Y2NiAl4Ge2 (I4/mmm): calculated and measured properties

Lattice constant c: calculated: PBEsol 19.21 Å; r2SCAN 19.31 Å | expt.: 19.356 Å (polycrystal, powder XRD)
Lattice constant a: calculated: PBEsol 4.109 Å; r2SCAN 4.129 Å | expt.: 4.137 Å (polycrystal, powder XRD)